Computed values

| crystal | space group | system | functional | theoretical energy gap [eV] | experiment |
|---|---|---|---|---|---|
| In2PAs | #160 | - | vdW-DF-cx | 0.00 | - |
| KBiTi2O6 | Fm-3m | - | HSE06+D3(BJ)-ATM | 2.85 | K0.5Bi0.5TiO3 (alloy, P4mm): optical gap = 3.01 eV (ceramic, direct, (αhν)^2 plot, UV-visible Tauc plot) |
| Sn2Ge2SeTe3 | #6 | -0.5% biaxial strain in the (001) plane | PBE0@PBE | 1.21 | - |
| TiSi5C6 | #156 | - | SCAN | 1.27 | - |
| WMoS4 | #187 | +1% biaxial strain in the (0001) plane | HSE06 | 1.15 | unstrained WMoS4 (alloy, P63/mmc): band gap = 1.4 eV (photoluminescence at ambient conditions) |
| PbPt6Si2 | #189 | on the lattice of Pt6GeSi2 | PBEsol | 0.00 | - |
| ZrBaTe3 | #62 | - | HSE06 | 0.36 | - |
| V6PN2 | P-31m | - | PBE | 0.00 | - |
| Sn3NbSe8 | #187 | - | r2SCAN | 0.00 | - |
| Ge2Si3 | #160 | +3% biaxial strain in the (0001) plane | GFN1-xTB (tight binding) | 0.29 | - |
| TaBiBa2O6 | #14 | - | LAK | 0.00 | TaBiBa2O6 (R-3): band gap = 3.2 eV (film, 40 nm, optical absorption) |
| KAgGeF6 | F-43m | on the lattice of KAgSiF6 | PBE0@PBE | 4.92 | - |
| plumbous oxide (PbO) | - | ultrathin sheet | PBE0 | 4.10 | - |
| AlTiN2 | #115 | - | PBEsol | 0.00 | - |
| TiZr2S4Se2 | - | sheet | HSE06 | 1.18 | - |
| LaH2F | #123 | - | revTPSS | 2.67 | - |